ScNiSb (F-43m): calculated and measured properties

### Band gap
| source | value | notes |
|---|---|---|
| expt. | 0.38 eV | Arrhenius fit of resistivity |
| r2SCAN | 0.19 eV | calculated |
| HSE06 | 0.60 eV | calculated |